First-principles data

Compound, Space group, Method, Result, lab value
orthorhombic Ga2Ca2O5, "Ima2, #46", DFT-HSE06, calculated direct gap E_g^dir 4.02 eV, -
monoclinic Ag2CO3, "P2_1/m, #11", r2SCAN+rVV10, atomic volume 12.1 Å³/atom, volume 12.57 Å³/atom (diffraction)